First-principles data

Compound, Space group, System, experiment, Functional, Remark, Result
VNiSi, F-43m, -, -, r²SCAN, -, density of states within about 0.2 eV of the Fermi energy 1.103 states/eV per atom; average electron speed at the Fermi level 1.527 10⁵ m/s; spin polarisation near the Fermi level 96.05 %; maximum local spin moment 0.953 μ_B
tetragonal Cl1 N1 Ni2, "P-4m2, No. 115", -, -, MACE-MPA-0 (machine-learned potential), -, formation energy from the elements -0.01 eV atom⁻¹
GeSc2Se2Te2, I-4m2, "+1.6% biaxial strain in the (001) plane, other dimensions held", -, PBEsol, -, average nearest-neighbour interatomic distance 2.777 Å; d_min(Ge–first shell) 2.842 Å; longest Ge–neighbour distance in the first coordination sphere 2.891 Å
orthorhombic Fe1 Ga1 Nb1, "Pnma, No. 62", -, -, PBE, -, magnetization M 0.62 μB/atom
rhombohedral C3 Hf2 N1 Ti2, "R3m, No. 160", +1.6% axial strain in the [1-100] direction, -, PBE, -, average Poisson strain -0.312 %
fcc Pt, -, -, -, PBE, -, density of states within about 0.2 eV of the Fermi energy 1.778 states/eV per atom; average electron speed at the Fermi level 4.299 10⁵ m/s
monoclinic Fe1 Ni1 O2, "C2/m, No. 12", +1% axial strain in the [010] direction, -, LDA, "doubtful: the average over energy may be far from the value at the Fermi level itself, and can even change the other way", density of states within about 0.4 eV of the Fermi energy 0.815 states/eV per atom
tetragonal K1 La1 O6 Sn2, "P4/mmm, No. 123", at 10 GPa, -, HSE06@PBE, -, calculated E_g^dir 4.120 eV
cubic Ag1 Au1 Cd2, "Fm-3m, No. 225", -, volume 18.35 Å³/atom (diffraction), PBE+D3(BJ), -, cell volume per atom 18.4 Å3/atom
rhombohedral Cd1 O6 Sn2 Zn1, "R3, No. 146", R3 atomic arrangement with 100% mixed pairs, -, PBEsol, -, cell volume per atom 11.9 Å3/atom
PbGa4Te7, P-3m1, -, -, PBE+D3, -, density of states within about 0.4 eV of the Fermi energy 0.402 states/eV per atom
WMoSe4, P-6m2, -1% biaxial strain in the (0001) plane, "Mo0.5W0.5Se2 (monolayer, P63/mmc): optical gap 1.57 eV (monolayer, 300 K, photoluminescence)", GW (G0W0@PBE), -, calculated band gap E_g 1.20 eV